Q: What does PET-OMat-S (machine-learned potential) give for HfRh2P2 (space group P-3m1, trigonal)?
A: The average volume per atom is 15.7 Å^3/atom.

Q: What does rMS-RPBEl give for HfPdNiGa (space group F-43m, cubic)?
A: The average DOS within approximately ±0.2 eV of the Fermi level is 0.628 states/eV per atom and the average Fermi velocity is 4.104 10⁵ m/s.

Task: estimate the PBEsol result for dicalcium ruthenate (space group Cmce, orthorhombic) (at 4 GPa) (remark: doubtful).
Answer: average volume per atom 11.9 Å^3/atom
As measured, Ca2RuO4 (Pbca) at ambient pressure has a volume of 12.69 Å³/atom (diffraction).

Q: What does HSE06 give for V2Al (space group I4/mmm, tetragonal)?
A: The calculated bandgap energy is 0.00 eV.

Task: estimate the HSE06+D3 result for C3H5ClN2S (space group P21/c, monoclinic).
Answer: average volume per atom 12.4 Å^3/atom

Q: What does r2SCAN give for Pb2SnSi3C6 (space group P1, triclinic)?
A: The formation energy from the elements is 0.81 eV/atom.

Q: What does evGW0@PBEsol give for SnBr2 (space group P42/mnm)?
A: The calculated smallest valence-to-conduction band gap at the same k-point is 2.649 eV.
In experiments on SnBr2 (Pnma), the band gap is 3.4 eV.

Q: What does HSE06 give for Cs2LiRhF6 (space group Fm-3m)?
A: The formation energy from the elements is -2.54 eV/atom.

Task: estimate the PBEsol+D3 result for In3Ga2AlP6 (space group Pm) (+2.25% shear strain between [010] and [100]).
Answer: hole effective mass (harmonic mean over directions) 0.212 m₀

Task: estimate the r2SCAN result for Sn3GeSe4 (space group R3m).
Answer: lattice parameter along the a axis 8.411 Å, unit cell dimension c 10.62 Å, density ρ 5.702 g/cc, mean nearest-neighbor separation 2.730 Å, shortest bond length from Ge to its first coordination sphere 2.612 Å and longest Ge–neighbour distance in the first coordination sphere 2.612 Å

Q: What does PET-OMat-S (machine-learned potential) give for Ga5NSb4 (space group Imm2, orthorhombic) (remark: without LO-TO splitting)?
A: The ω_max(Γ) is 527 cm⁻¹.

Q: What does PBEsol give for AgAuTl2Te8 (space group P-1, triclinic)?
A: The average DOS within approximately ±0.4 eV of the Fermi level is 0.524 states/eV per atom.

Q: What does SevenNet-l3i5 (machine-learned potential) give for CaAgCl4 (space group I4/mcm)?
A: The polycrystalline shear modulus in the Voigt-Reuss-Hill approximation is 10.57 GPa, the E_VRH is 28.80 GPa, the C11 is 50.77 GPa, the C12 is 29.89 GPa, the C13 is 22.47 GPa and the C33 is 64.48 GPa.

Task: estimate the PBEsol+U result for LaMnSbO6 (space group P312, trigonal) (at 6 GPa) (remark: doubtful).
Answer: hole effective mass (harmonic mean over directions) 3.267 m₀

Q: What does rVV10 give for VZr3S7Se (space group P3m1, trigonal)?
A: The average volume per atom is 22.2 Å^3/atom.

Q: What does PBEsol give for NbS (space group I41md)?
A: The compression modulus is 200 GPa.

Q: What does rSCAN give for TiNbMo3Al3 (space group Pmm2) (+1.5% shear strain between [100] and [001])?
A: The average DOS within approximately ±0.2 eV of the Fermi level is 0.630 states/eV per atom.

Q: What does HSE06 give for Cr2TiNbN4 (space group P2/m, monoclinic) (spins 120° spiral)?
A: The calculated bandgap energy is 0.00 eV.

Q: What does r2SCAN give for MgCuSTe (space group P4/mmm, tetragonal) (at 3 GPa)?
A: The average DOS within approximately ±0.2 eV of the Fermi level is 0.386 states/eV per atom and the average Fermi velocity is 5.405 10⁵ m/s.

Task: estimate the r2SCAN result for MnFeCo2Ni (space group Fmm2, orthorhombic) (-2.4% biaxial strain in the (001) plane).
Answer: net magnetic moment μ 1.74 μB per atom

Task: estimate the HSE06 result for Sc6MnTeSe (space group P-62m).
Answer: average DOS within approximately ±0.4 eV of the Fermi level 0.517 states/eV per atom, spin polarization near EF 19.69 % and largest on-site spin moment 3.754 μ_B

Task: estimate the PBEsol result for ZrRuCoGa (space group F-43m).
Answer: νH 0.306, longitudinal wave speed cL in a polycrystal 5.844 km s⁻¹, polycrystalline shear wave velocity 3.091 km s⁻¹, Debye temperature ΘD from the average sound velocity 424.4 K and average Fermi velocity 3.468 10⁵ m/s

Q: What does r2SCAN+SOC give for zinc-blende SiSn?
A: The calculated bandgap energy is 0.68 eV.

Task: estimate the r2SCAN result for Nb5Fe4Au (space group P4/mmm, tetragonal) (remark: doubtful).
Answer: C44 61.00 GPa, νH 0.358, longitudinal wave speed cL in a polycrystal 5.039 km s⁻¹, polycrystalline shear wave velocity 2.366 km s⁻¹ and Debye temperature ΘD from the average sound velocity 319.9 K